Relaxed structures from a DFT study of interstitial As in LaAlO3 (R-3c)

They can include metastable forms and reference structures, such as a clean host or a free molecule. Learned potentials proposed many of the starting structures, and made any amorphous part.

A periodic cell (Al16AsLa16O48, charge +3), relaxed in r2SCAN with forces of up to 0.13 eV/Å left:
81
Lattice="-5.3688 3.0997 8.7405 -5.3688 -3.0997 -8.7405 0 -6.1993 8.7405" pbc="T T T"
La -5.307 -3.04 -5.497
O -4.071 -2.377 -3.408
O -5.408 -4.667 -3.207
O -6.728 -2.273 -3.227
Al -5.324 -3.045 -2.156
O -3.941 -3.782 -1.151
O -5.216 -1.461 -1.169
La -5.343 -6.168 -1.091
La -8.04 -1.514 -1.084
La -2.681 -1.537 -1.084
O -6.6 -3.74 -0.922
Al -2.774 -4.566 0.035
Al -5.36 -0.068 0.027
Al -7.982 -4.577 0.075
O -4.155 -5.38 1.023
O -6.705 -0.936 1.023
O -1.35 -0.83 1.003
O -5.439 -7.754 1.147
O -8.22 -3.122 1.149
La -5.34 -3.064 1.121
O -2.751 -3.081 1.111
O -9.407 -0.728 1.13
O -4.009 -0.72 1.083
O -6.805 -5.444 1.159
Al -2.679 -1.515 2.117
Al -5.395 -6.15 2.207
Al -8.048 -1.548 2.201
O -3.962 -6.934 3.217
O -1.292 -2.296 3.228
O -7.939 0.083 3.207
O -2.554 0.093 3.196
La -8.043 -4.617 3.308
O -5.277 -4.594 3.302
La -2.677 -4.624 3.289
O -6.706 -2.299 3.313
O -4.008 -2.202 3.278
La -5.368 0.036 3.274
O -6.638 -6.875 3.395
O -9.363 -2.185 3.376
Al -8.049 -7.658 4.346
Al -5.378 -3.069 4.314
Al -2.676 -7.721 4.4
Al -10.691 -3.102 4.354
La -2.374 -1.301 5.14
O -4.082 0.809 5.324
O -1.298 -3.996 5.361
O -9.386 -3.857 5.444
O -3.882 -3.653 5.444
O -8.132 -6.182 5.474
La -5.396 -6.185 5.493
O -2.844 -6.209 5.533
O -6.666 -3.88 5.519
La -8.085 -1.532 5.479
O -5.229 -1.535 5.487
O -6.778 0.733 5.535
Al -8.14 -4.673 6.518
Al -2.618 -4.696 6.535
Al -5.384 0.09 6.535
As -4.24 -2.466 6.825
O -2.544 -2.912 7.431
O -3.822 -0.761 7.411
O -8.236 -3.06 7.633
O -5.269 1.55 7.634
O -6.823 -5.571 7.664
O -9.445 -5.372 7.682
O -1.361 -5.394 7.653
O -4.075 -5.197 7.721
O -6.604 -0.816 7.748
La -6.073 -3.467 8.221
Al -0.028 -6.194 8.734
O -4.137 -2.394 9.627
La -2.711 -4.627 9.837
La -5.397 0.012 9.851
O -5.531 -4.768 10.035
La -8.26 -4.725 9.956
O -6.893 -2.318 10.037
Al -5.355 -3.063 11.031
O -3.933 -3.801 11.93
O -5.223 -1.46 11.927
O -6.626 -3.755 12.23
La -5.342 -3.075 14.224

A periodic cell (Al16AsLa16O48, charge +2, atomic moments summing to 0.8 μB), relaxed in r2SCAN with forces of up to 0.10 eV/Å left:
81
Lattice="-5.3688 3.0997 8.7405 -5.3688 -3.0997 -8.7405 0 -6.1993 8.7405" pbc="T T T"
La -5.33 -3.113 -5.46
O -6.692 -2.437 -3.363
O -5.195 -4.66 -3.31
O -4.029 -2.256 -3.229
Al -5.358 -3.117 -2.255
O -6.705 -4.024 -1.206
La -5.342 -6.3 -1.148
O -3.969 -3.86 -1.109
La -8.026 -1.565 -1.081
O -5.5 -1.582 -1.126
La -2.662 -1.58 -1.106
Al -10.719 -0.027 0.028
La -5.377 -3.586 0.762
O -6.693 -5.568 1.01
O -3.975 -0.93 0.956
O -5.192 -7.763 1.061
O -7.925 -3.132 1.052
O -2.47 -3.119 1.057
O -9.363 -0.834 1.057
O -6.732 -0.744 1.072
O -3.949 -5.426 1.162
O -1.318 -0.668 1.193
Al -5.357 -6.282 2.206
Al -8.1 -1.576 2.174
Al -2.571 -1.573 2.177
As -5.312 -1.425 2.282
O -6.711 -7.119 3.176
O -3.991 -2.538 3.157
O -9.386 -2.402 3.207
O -4.054 -6.959 3.338
La -8.031 -4.659 3.276
O -5.504 -4.726 3.307
La -2.662 -4.68 3.273
O -6.737 -2.367 3.312
O -8.092 -0.01 3.31
O -2.886 -0.019 3.298
O -1.345 -2.247 3.36
La -5.349 0.664 3.759
Al -7.963 -7.727 4.393
Al -2.755 -7.719 4.4
Al -5.36 -3.171 4.425
Al -10.718 -3.087 4.351
O -9.371 -3.966 5.398
O -4 -3.918 5.411
O -5.216 -1.487 5.384
O -7.814 -6.183 5.455
La -5.34 -6.213 5.464
O -2.6 -6.167 5.458
O -1.304 -3.816 5.535
La -8.032 -1.553 5.468
La -2.685 -1.551 5.451
O -6.68 -3.768 5.554
O -6.77 0.802 5.571
O -3.975 0.943 5.635
Al -8.009 -4.659 6.554
Al -2.697 -4.654 6.564
Al -5.349 -0.02 6.647
O -9.392 -5.54 7.559
O -4.028 -5.51 7.596
La -5.35 -3.116 7.648
O -6.681 -0.925 7.557
O -1.327 -5.39 7.69
O -6.704 -5.348 7.723
O -8.189 -3.146 7.658
O -2.821 -3.144 7.658
O -4.016 -0.753 7.688
O -5.491 1.494 7.75
Al -5.363 -6.18 8.667
Al -7.972 -1.595 8.718
Al -2.719 -1.602 8.713
O -6.655 -2.424 9.734
La -8.033 -4.651 9.839
La -2.679 -4.674 9.842
La -5.335 -0.019 9.832
O -5.212 -4.687 9.895
O -3.995 -2.268 9.89
Al -5.349 -3.028 10.889
O -6.789 -3.798 11.976
O -5.498 -1.511 11.991
O -3.982 -3.683 12.119
La -5.376 -2.947 14.308

A periodic cell (Al40AsLa40O120, charge +2, atomic moments summing to 0.8 μB), relaxed in r2SCAN:
201
Lattice="-2.6844 -4.6495 13.1107 8.0532 7.7492 8.7405 -13.4219 1.5498 4.3702" pbc="T T T"
Al -0.009 0.004 0.005
O -1.305 2.207 3.225
O -2.897 0.014 3.293
La 0.019 0.008 3.284
O 1.363 2.441 3.322
La -5.363 0.694 3.769
Al -8.157 1.607 4.415
Al -2.599 1.599 4.404
O -1.357 0.656 5.41
O 2.848 3.102 5.444
La -2.69 -1.535 5.481
O -9.464 0.9 5.512
O 1.318 0.887 5.518
O -2.464 3.135 5.463
La 0.019 3.106 5.453
O -6.818 0.759 5.577
O -4.009 0.974 5.638
La -5.398 3.299 5.607
Al 2.686 4.66 6.48
Al -10.745 0.008 6.562
Al -0.014 -0.007 6.558
Al -5.375 -0.004 6.676
O -6.677 -0.92 7.625
O -1.33 -0.899 7.591
O -0.191 1.535 7.65
O 1.355 3.725 7.553
O -9.374 3.775 7.617
O -4.003 3.76 7.598
O 4.089 3.945 7.632
La 5.386 6.185 7.611
O -4.002 -0.68 7.716
O -9.354 -0.648 7.691
O -5.537 1.537 7.732
O -10.908 1.556 7.657
La -8.069 1.57 7.677
La -2.691 1.554 7.684
O -6.677 3.987 7.694
O -1.325 3.985 7.7
Al -10.74 3.11 8.732
Al -0.061 3.068 8.725
Al -2.688 -1.556 8.752
Al -8.053 -1.547 8.755
Al -5.367 3.101 8.778
La 2.66 4.175 9.504
O 4.045 6.793 9.692
O -1.365 -2.429 9.789
O -13.246 0.002 9.837
La -10.741 -0.022 9.819
O -7.872 0.008 9.84
O -2.524 -0.001 9.837
La -0.012 -0.025 9.837
O -9.43 2.215 9.796
O -4.045 2.234 9.816
O 1.329 2.174 9.754
La -8.049 4.649 9.83
La -2.692 4.646 9.841
O 0.135 4.623 9.819
O -5.186 4.667 9.821
O -1.373 6.88 9.805
O 1.285 7.037 9.813
O -4.054 -2.215 9.897
La -5.357 -0.001 9.874
O -1.369 2.417 9.89
O -6.742 2.465 9.9
O 6.681 7.111 9.893
Al -5.37 -3.098 10.941
Al -2.682 1.545 10.94
Al -8.038 1.552 10.927
Al -5.361 6.199 10.93
Al -0.083 6.184 10.923
Al 5.468 6.192 10.918
As 2.711 6.334 11.034
La -10.725 2.972 11.933
O 4.06 5.231 11.928
O -10.925 -1.551 12.026
La -2.695 -1.553 12.029
O -0.185 -1.557 12.035
La -8.053 -1.527 12.005
O -5.539 -1.547 12.026
O 1.342 0.645 11.955
O -9.385 0.671 11.956
O -4 0.665 11.981
O -8.212 3.085 12.018
La -5.346 3.093 12.023
O -2.834 3.102 12.031
La -0.014 3.081 12.018
O 2.506 3.058 12.036
O -6.664 5.291 11.953
O -1.327 5.328 11.98
O -5.547 7.74 12.034
La -2.705 7.762 12.03
O -0.106 7.772 12.042
O -4.013 -3.766 12.079
O -12.065 0.883 12.076
O -6.679 0.888 12.072
O -1.324 0.883 12.073
O 1.3 5.428 12.078
O -3.993 5.54 12.069
Al -10.742 -0.011 13.117
Al -5.362 0.004 13.122
Al -0.012 0.005 13.112
Al -7.979 4.62 13.091
Al -2.675 4.655 13.119
Al 2.672 4.585 13.185
O -9.402 -0.882 14.114
O -6.703 3.746 14.141
La -10.747 -3.071 14.216
La -5.37 -3.081 14.219
O -2.514 -3.089 14.199
O -4.06 -0.897 14.16
O -6.728 -0.655 14.246
O -10.565 1.525 14.215
O -5.186 1.548 14.221
La 2.683 1.536 14.222
La -8.045 1.567 14.191
La -2.675 1.562 14.207
O 0.173 1.569 14.191
O -1.353 3.78 14.155
O 4.007 3.783 14.162
O -7.841 6.176 14.193
La -5.331 6.189 14.199
O -2.516 6.208 14.212
La -0.009 6.218 14.237
O 2.839 6.258 14.17
O -4.072 8.412 14.168
O -7.894 -3.119 14.271
O -12.096 -0.672 14.274
O -1.373 -0.645 14.264
O -9.36 3.891 14.254
O -4.037 3.992 14.258
O 1.322 4.006 14.289
Al -13.437 -1.55 15.303
Al -2.691 -1.539 15.296
Al -8.057 -1.446 15.26
Al -10.741 3.032 15.33
Al -5.353 3.109 15.3
Al -0.002 3.109 15.299
O -14.76 -2.448 16.331
O -6.685 2.25 16.35
O -1.316 2.21 16.332
O -9.479 -2.235 16.364
La -10.752 0.004 16.403
La -5.361 0.045 16.399
O -2.872 0.008 16.392
La -0.01 0.011 16.37
O -8.21 0.061 16.365
O 1.367 2.443 16.439
La -8.03 4.612 16.387
La 2.685 4.643 16.428
O 5.196 4.642 16.406
O -5.54 4.668 16.383
La -2.687 4.651 16.395
O -0.181 4.651 16.405
O -3.992 6.864 16.355
O -12.106 -2.22 16.453
O -6.666 -2.102 16.484
O -9.386 2.434 16.469
O -3.999 2.456 16.451
O -6.687 7.103 16.456
Al -8.052 1.578 17.479
Al -2.683 1.562 17.481
Al 2.682 1.553 17.478
Al -5.37 6.204 17.489
O -12.113 0.697 18.537
O -6.732 0.685 18.539
O -1.375 0.654 18.502
O -4.06 5.302 18.532
O 1.306 5.304 18.546
La -13.446 -1.526 18.585
O -10.631 -1.512 18.599
O -9.404 0.877 18.639
O -4.049 0.925 18.64
O 1.318 0.891 18.602
O -7.891 3.114 18.576
La -5.364 3.113 18.587
O -2.489 3.11 18.578
La 0.003 3.106 18.552
O 2.848 3.1 18.58
O -6.745 5.554 18.625
O -1.378 5.562 18.631
Al -10.767 0.019 19.683
Al -5.347 0.014 19.677
Al -8.052 4.66 19.671
Al -2.686 4.654 19.673
La -2.692 1.543 20.745
O -0.175 1.547 20.714
O -3.988 3.745 20.718
O -9.37 3.764 20.712
O 1.373 3.769 20.728
O -5.54 1.545 20.785
O -10.901 1.557 20.759
La -8.05 1.599 20.797
O -6.682 3.986 20.805
O -1.316 4.014 20.822
La -5.379 6.2 20.758
Al -0.003 3.14 21.775
Al -5.366 3.107 21.859
O -9.425 2.217 22.904
O -5.198 4.658 22.94
O -6.744 2.459 23
La -8.051 4.664 22.953

A periodic cell (Al40AsLa40O120, charge +2, atomic moments summing to 0.8 μB), relaxed in r2SCAN with forces of up to 0.14 eV/Å left:
201
Lattice="-2.6844 -4.6495 13.1107 8.0532 7.7492 8.7405 -13.4219 1.5498 4.3702" pbc="T T T"
O 1.433 2.422 3.241
La -5.39 0.009 3.314
O -2.793 -0.01 3.295
La 0.032 0.018 3.292
O -1.251 2.19 3.271
Al -8.044 1.555 4.373
Al -2.681 1.554 4.356
O -4.112 0.919 5.441
O -2.557 3.119 5.418
La -0.021 3.095 5.44
O 2.823 3.133 5.398
La -2.679 -1.534 5.475
O -6.793 0.672 5.491
O -1.421 0.678 5.483
O -9.475 0.93 5.462
O 1.263 0.931 5.466
La -5.36 3.107 5.453
Al 0.001 0.001 6.548
Al 2.636 4.605 6.482
Al -10.727 0.009 6.563
Al -5.37 0.01 6.552
O -1.257 -0.929 7.628
O -9.303 -0.674 7.606
O -3.931 -0.657 7.597
La -8.047 1.553 7.642
La -2.695 1.552 7.628
O -9.301 3.728 7.64
O -3.95 3.749 7.631
O 1.378 3.716 7.624
O 4.037 3.837 7.609
O -6.628 3.992 7.629
O -1.284 3.953 7.602
O -6.623 -0.905 7.654
O -10.848 1.527 7.699
O -5.491 1.542 7.661
O -0.141 1.504 7.682
O 2.508 6.142 7.722
As 4.134 5.515 8.632
Al -8.053 -1.539 8.738
Al -2.683 -1.519 8.728
Al -10.726 3.105 8.738
Al -5.362 3.104 8.727
Al -0.058 3.061 8.701
O -4.112 -2.114 9.819
O -13.279 0.026 9.792
La -10.721 0.009 9.822
O -7.935 0.034 9.8
La -5.376 0.039 9.817
O -2.533 0.029 9.79
La -0.001 -0.015 9.825
O -4.103 2.223 9.848
O -6.787 2.465 9.821
O -1.433 2.451 9.826
O -5.224 4.642 9.808
La -2.666 4.638 9.82
La -8.026 4.655 9.8
O 0.007 4.669 9.804
O 1.234 7.133 9.837
O 6.63 7.099 9.765
O -1.41 -2.408 9.853
O -9.474 2.248 9.876
O 1.239 2.219 9.878
O -1.424 6.896 9.866
O 3.877 6.908 9.964
La 2.294 4.384 10.16
Al -5.369 -2.992 10.889
Al -2.688 1.542 10.909
Al -8.047 1.56 10.92
Al -5.271 6.144 10.882
Al -0.05 6.242 10.943
Al 5.409 6.222 11.001
O -3.856 -3.708 11.934
O -10.849 -1.57 12.039
O -0.113 -1.556 12.033
La -13.374 -1.524 11.974
La -8.055 -1.516 12.006
La -2.656 -1.514 12.007
O -9.311 0.648 12.02
O -3.948 0.641 12.001
O 1.425 0.616 12.013
O -11.997 0.866 11.983
O -6.625 0.878 11.982
O -1.266 0.864 11.99
La -10.742 3.08 12.014
O -8.15 3.075 12.041
La -5.348 3.092 12.009
O -2.786 3.067 12.05
O -1.275 5.302 12.033
O -6.643 5.355 12
O -3.931 5.481 11.973
O 1.378 5.52 12.037
O -5.249 7.74 12.027
La -2.672 7.76 12.019
O -5.498 -1.56 12.053
La -0.114 3.049 12.103
O 2.533 3.041 12.103
O 4.109 5.283 12.053
O -0.123 7.738 12.059
Al -10.73 -0.003 13.108
Al -5.362 0.008 13.102
Al 0.012 -0.011 13.104
Al -8.021 4.567 13.115
Al -2.689 4.655 13.113
Al 2.692 4.656 13.178
La -10.751 -3.077 14.208
O -7.912 -3.06 14.159
La -5.347 -3.085 14.189
O -2.55 -3.064 14.178
O -9.467 -0.875 14.227
O -4.095 -0.869 14.22
O -12.151 -0.647 14.19
O -6.782 -0.624 14.201
O -1.407 -0.632 14.205
La -8.044 1.533 14.205
La -2.7 1.542 14.217
La 2.689 1.537 14.185
O -10.617 1.553 14.173
O -5.224 1.578 14.162
O 0.131 1.575 14.159
O -6.768 3.784 14.214
O -1.418 3.778 14.23
O 3.951 3.775 14.233
O -9.47 3.964 14.229
O -4.101 4.022 14.202
O 1.261 4.026 14.23
O -7.965 6.178 14.229
La -5.339 6.214 14.194
O -2.578 6.233 14.168
La -0.014 6.207 14.216
O 2.811 6.227 14.186
O -4.097 8.453 14.275
Al -13.392 -1.529 15.305
Al -8.041 -1.548 15.291
Al -2.674 -1.546 15.291
Al -10.727 3.024 15.313
Al -5.362 3.105 15.289
Al 0.003 3.103 15.306
O -11.967 -2.216 16.346
O -6.614 -2.226 16.337
O 1.415 2.413 16.346
O -6.604 7.085 16.338
O -9.297 -2.47 16.387
O -14.623 -2.422 16.42
La -10.719 -0.014 16.393
O -8.175 -0.024 16.412
La -5.363 -0.002 16.376
O -2.801 -0.016 16.409
La -0.003 -0.005 16.358
O -6.631 2.181 16.358
O -1.259 2.182 16.376
O -9.317 2.405 16.376
O -3.944 2.432 16.361
La -8.052 4.634 16.398
O -5.504 4.633 16.409
O -0.127 4.623 16.435
O 5.245 4.629 16.42
La -2.679 4.652 16.393
La 2.689 4.673 16.375
O -3.932 6.828 16.388
Al 2.691 1.545 17.368
Al -16.005 -3.046 17.52
Al -8.038 1.545 17.471
Al -2.674 1.556 17.474
Al -5.36 6.202 17.469
O 2.861 3.215 18.407
O -10.591 -1.526 18.542
O -7.886 3.128 18.515
O -2.54 3.122 18.541
La -13.391 -1.534 18.582
O -12.149 0.671 18.593
O -6.769 0.676 18.575
O -1.402 0.695 18.593
O -9.454 0.916 18.581
O -4.083 0.905 18.565
O 1.322 0.931 18.611
La -5.352 3.098 18.551
La 0.019 3.107 18.561
O -4.11 5.317 18.6
O 1.25 5.346 18.607
O -6.793 5.588 18.562
O -1.425 5.578 18.566
Al -5.364 -0.003 19.644
Al -8.046 4.651 19.63
Al -10.723 -0.001 19.66
Al -2.671 4.651 19.655
La 3.287 1.912 20.27
La -8.017 1.545 20.724
O -9.303 3.715 20.687
O 1.463 3.712 20.742
O -6.613 3.991 20.718
O -1.239 3.975 20.704
O -10.886 1.524 20.766
O -5.453 1.536 20.754
La -2.723 1.539 20.754
O -3.924 3.741 20.762
Al -5.338 3.09 21.832
Al -0.048 3.187 21.859
O -9.362 2.215 22.834
La -7.864 4.724 22.797
O -6.741 2.426 22.896
O -5.264 4.679 22.908

A periodic cell (Al16AsLa16O48, charge +5), relaxed in HSE06 with forces of up to 0.29 eV/Å left:
81
Lattice="-5.3688 3.0997 8.7405 -5.3688 -3.0997 -8.7405 0 -6.1993 8.7405" pbc="T T T"
La -5.366 -3.056 -5.459
O -6.696 -2.635 -3.316
O -4.041 -2.32 -3.308
O -5.059 -5.028 -3.077
Al -5.314 -3.14 -2.125
O -5.487 -1.49 -1.16
O -6.604 -3.963 -0.998
O -3.901 -3.678 -1.041
La -7.983 -1.709 -0.98
La -2.7 -1.48 -0.975
La -5.544 -6.261 -0.924
Al -8.046 -4.687 0.042
Al -2.712 -4.607 0.032
Al -5.347 -0.041 0.046
Al -0.015 -0.069 0.076
O -4.117 -5.397 1.031
O -6.821 -0.709 1.023
O -1.472 -0.724 1.027
O -6.803 -5.607 1.123
La -5.363 -3.136 1.129
O -4.128 -0.977 1.12
O -5.288 -7.829 1.152
O -7.959 -3.174 1.219
O -2.561 -3.176 1.214
O -9.527 -1.006 1.286
Al -5.389 -6.232 2.207
Al -8.003 -1.583 2.249
Al -2.685 -1.565 2.209
La -8.031 -4.815 3.148
La -2.788 -4.679 3.242
La -5.273 0.013 3.216
O -2.816 0.039 3.207
O -4.005 -6.875 3.277
O -5.484 -4.619 3.252
O -6.572 -2.136 3.308
O -1.233 -2.059 3.274
O -8.107 0.023 3.296
O -6.663 -7.049 3.376
O -3.903 -2.414 3.388
O -9.21 -2.641 3.68
Al -0.312 -3.176 4.229
Al -2.736 -7.671 4.33
Al -5.351 -3.077 4.339
Al -2.664 1.464 4.394
O -7.235 -3.787 5.341
O -1.576 -3.816 5.334
Al -9.001 -3.006 5.438
La -5.283 -6.282 5.479
O -2.692 -6.229 5.501
La -2.733 -1.563 5.483
La -7.68 -1.006 5.504
O -6.651 0.834 5.491
O -4.006 0.791 5.49
O -9.586 -4.563 5.608
O -4.292 -4.024 5.555
O -5.303 -1.563 5.553
O -7.779 -6.349 5.72
Al -2.735 -4.665 6.558
As -8.034 -4.881 6.668
Al -5.219 0.032 6.654
O -8.423 -3.109 7.269
O -1.225 -5.351 7.608
O -6.597 -5.106 7.629
O -2.756 -3.097 7.621
La -5.268 -3.038 7.71
O -6.623 -0.81 7.694
O -3.92 -0.707 7.712
O -5.367 1.559 7.681
O -3.943 -5.513 7.755
O -9.103 -5.604 7.871
O -6.832 -2.563 9.683
O -4.103 -2.309 9.818
La -5.399 -0.03 9.82
O -5.267 -4.736 9.927
La -2.711 -4.714 9.859
La -8.04 -4.691 9.955
Al -5.412 -3.118 10.917
O -5.602 -1.503 11.878
O -6.707 -3.92 12.031
O -3.995 -3.751 12.118
La -5.54 -3.281 14.184

A periodic cell (Al16AsLa16O48, charge +4, net moment 1 μB), relaxed in HSE06 with forces of up to 0.13 eV/Å left:
81
Lattice="-5.3688 3.0997 8.7405 -5.3688 -3.0997 -8.7405 0 -6.1993 8.7405" pbc="T T T"
La -5.445 -3.113 -5.447
O -6.603 -2.34 -3.373
O -5.307 -4.711 -3.198
O -3.953 -2.403 -3.202
Al -5.37 -3.089 -2.16
O -6.803 -3.861 -1.152
La -5.479 -6.165 -1.144
La -8.097 -1.589 -1.106
O -5.514 -1.516 -1.085
O -4.123 -3.79 -0.95
La -2.711 -1.558 -1.045
Al -5.364 -0.023 -0.064
Al -2.7 -4.595 -0.026
Al -0.067 -0.047 -0.02
O -9.4 -0.919 0.946
O -6.674 -5.519 0.951
La -5.358 -3.159 1.107
O -2.598 -3.146 1.134
O -4.064 -0.838 1.1
O -1.334 -0.828 1.092
O -5.354 -7.817 1.186
O -4.02 -5.413 1.154
O -7.902 -3.161 1.178
O -6.808 -0.605 1.178
Al -5.43 -6.183 2.226
Al -8.145 -1.666 2.171
Al -2.619 -1.611 2.153
As -6.639 0.676 2.407
O -8.201 0.169 3.049
O -6.826 -6.906 3.229
O -5.543 -4.586 3.193
O -2.575 0.013 3.247
La -8.067 -4.68 3.29
La -2.736 -4.622 3.303
O -3.959 -2.466 3.291
O -9.434 -2.289 3.267
O -1.341 -2.291 3.353
O -6.718 -2.141 3.39
O -4.152 -6.872 3.472
La -4.761 -0.373 3.774
Al -7.998 -7.706 4.407
Al -5.399 -3.195 4.4
Al -2.795 -7.702 4.497
O -6.623 0.666 5.214
O -9.375 -3.974 5.321
O -4.037 -4.066 5.377
O -7.993 -6.244 5.526
La -5.424 -6.195 5.492
O -6.716 -3.88 5.484
O -1.328 -3.891 5.51
La -8.059 -1.573 5.471
O -2.544 -6.27 5.563
O -5.199 -1.68 5.632
La -2.507 -1.654 5.567
O -3.876 0.702 5.621
Al -8.078 -4.653 6.482
Al -2.713 -4.681 6.577
Al -5.4 -0.002 6.637
O -8.231 -3.028 7.539
O -6.827 -0.733 7.548
O -5.53 1.611 7.528
O -9.505 -5.395 7.574
La -5.376 -3.086 7.626
O -2.809 -3.041 7.56
O -4.085 -5.387 7.697
O -6.78 -5.331 7.727
O -1.423 -5.329 7.782
O -4.141 -0.69 7.866
Al -2.711 -1.56 8.763
La -8.434 -4.416 9.44
O -6.657 -2.376 9.667
La -2.63 -4.656 9.843
La -5.418 -0.001 9.842
O -3.963 -2.439 9.894
O -5.528 -4.738 9.979
Al -5.348 -3.015 10.913
O -6.924 -3.907 11.807
O -5.511 -1.555 11.97
O -4.167 -3.914 12.155
Al -5.366 -0.028 13.101
La -5.364 -3.103 14.225

A periodic cell (Al16AsLa16O48, charge +3), relaxed in HSE06:
81
Lattice="-5.3688 3.0997 8.7405 -5.3688 -3.0997 -8.7405 0 -6.1993 8.7405" pbc="T T T"
La -5.414 -3.106 -5.456
O -6.6 -2.322 -3.36
O -5.325 -4.706 -3.204
O -3.951 -2.397 -3.218
Al -5.366 -3.087 -2.162
O -6.805 -3.86 -1.151
La -5.455 -6.175 -1.128
La -8.092 -1.565 -1.085
La -2.721 -1.553 -1.056
O -5.486 -1.521 -1.081
O -4.126 -3.803 -0.965
Al -2.711 -4.592 -0.024
Al -0.07 -0.04 -0.017
O -6.684 -5.53 0.946
O -9.461 -0.955 0.971
O -4.025 -5.418 1.146
La -5.363 -3.129 1.118
O -2.632 -3.122 1.116
O -1.377 -0.802 1.066
O -6.882 -0.58 1.079
O -5.34 -7.816 1.185
O -7.902 -3.156 1.186
O -4.105 -0.823 1.151
Al -5.434 -6.183 2.216
Al -8.137 -1.628 2.165
Al -2.62 -1.607 2.152
As -6.526 0.612 2.454
O -8.218 0.178 3.028
O -6.827 -6.905 3.222
O -5.556 -4.583 3.181
La -8.08 -4.674 3.289
La -2.725 -4.649 3.293
O -3.927 -2.504 3.31
O -9.393 -2.311 3.291
O -1.304 -2.297 3.311
O -2.525 0.007 3.259
O -6.676 -2.117 3.367
O -4.164 -6.855 3.473
La -4.696 -0.41 3.854
Al -7.99 -7.704 4.404
Al -2.779 -7.71 4.45
Al -5.4 -3.21 4.4
O -6.624 0.659 5.243
O -4.063 -4.096 5.389
O -9.409 -3.975 5.361
O -6.754 -3.864 5.446
O -2.535 -6.274 5.549
O -8.013 -6.227 5.49
La -5.43 -6.202 5.496
O -1.355 -3.872 5.493
La -8.044 -1.562 5.458
La -2.487 -1.661 5.58
O -5.218 -1.709 5.682
O -3.869 0.736 5.667
Al -8.084 -4.653 6.482
Al -2.713 -4.686 6.575
Al -5.406 0.003 6.664
O -5.55 1.618 7.536
O -9.477 -5.417 7.597
O -6.755 -5.335 7.646
O -8.208 -3.038 7.555
O -2.824 -3.037 7.557
O -6.833 -0.725 7.561
O -4.056 -5.423 7.701
La -5.383 -3.105 7.654
O -1.399 -5.3 7.765
O -4.141 -0.676 7.883
Al -5.388 -6.204 8.685
Al -2.714 -1.557 8.77
La -8.381 -4.446 9.493
O -6.673 -2.319 9.685
O -5.567 -4.672 9.868
La -2.667 -4.67 9.855
O -3.973 -2.423 9.902
La -5.429 -0.007 9.854
Al -5.377 -3.041 10.902
O -6.942 -3.891 11.781
O -5.485 -1.574 11.987
O -4.168 -3.955 12.129
Al -5.36 -0.031 13.102
La -5.361 -3.129 14.215

A periodic cell (Al16AsLa16O48, charge +2, net moment 1 μB), relaxed in HSE06 with forces of up to 0.20 eV/Å left:
81
Lattice="-5.3688 3.0997 8.7405 -5.3688 -3.0997 -8.7405 0 -6.1993 8.7405" pbc="T T T"
La -5.418 -3.106 -5.465
Al -2.759 -1.524 -4.293
O -6.606 -2.366 -3.391
O -5.299 -4.719 -3.182
O -3.95 -2.389 -3.205
Al -5.366 -3.086 -2.169
O -6.809 -3.855 -1.152
O -5.483 -1.501 -1.152
La -5.477 -6.169 -1.13
La -8.075 -1.551 -1.07
La -2.719 -1.554 -1.067
O -4.127 -3.775 -0.941
Al -5.371 -0.02 -0.057
Al -2.708 -4.591 -0.022
Al -0.08 -0.046 -0.02
O -6.686 -5.52 0.945
O -9.407 -0.906 0.948
O -2.584 -3.153 1.148
La -5.385 -3.105 1.117
O -4.026 -0.86 1.055
O -6.754 -0.816 1.058
O -1.323 -0.838 1.103
O -5.386 -7.813 1.188
O -4.041 -5.393 1.155
O -7.935 -3.181 1.207
Al -5.452 -6.172 2.223
Al -8.121 -1.629 2.176
Al -2.624 -1.608 2.155
As -6.633 0.694 2.319
O -8.269 0.093 3.142
O -6.828 -6.901 3.234
O -5.554 -4.586 3.195
O -2.592 0.025 3.229
La -8.083 -4.666 3.287
La -2.718 -4.652 3.284
O -3.979 -2.459 3.271
O -9.441 -2.307 3.255
O -4.154 -6.87 3.45
O -1.353 -2.279 3.378
O -6.727 -2.179 3.419
La -4.798 -0.355 3.777
Al -7.998 -7.71 4.409
Al -5.396 -3.198 4.407
O -9.37 -3.982 5.32
O -6.625 0.657 5.279
O -4.017 -4.062 5.352
O -7.976 -6.254 5.542
La -5.403 -6.207 5.49
O -6.7 -3.893 5.507
O -1.321 -3.891 5.523
La -8.048 -1.552 5.453
O -2.558 -6.283 5.568
O -5.203 -1.689 5.65
La -2.537 -1.643 5.558
O -3.879 0.718 5.634
Al -8.08 -4.656 6.494
Al -2.718 -4.689 6.569
Al -5.398 -0.005 6.652
O -8.236 -3.022 7.54
O -5.535 1.613 7.539
O -9.522 -5.396 7.569
O -4.09 -5.428 7.625
O -2.828 -3.041 7.563
O -6.824 -0.74 7.566
O -6.796 -5.333 7.736
La -5.398 -3.119 7.667
O -1.44 -5.328 7.791
O -4.137 -0.678 7.871
Al -2.722 -1.552 8.774
La -8.469 -4.418 9.483
O -6.676 -2.374 9.676
O -5.31 -4.657 9.84
La -2.691 -4.666 9.856
O -3.966 -2.381 9.92
La -5.399 -0.008 9.86
Al -5.363 -3.041 10.917
O -6.878 -3.785 11.921
O -5.489 -1.525 11.956
O -4.138 -3.883 12.171
Al -5.363 -0.026 13.104
La -5.386 -3.129 14.198
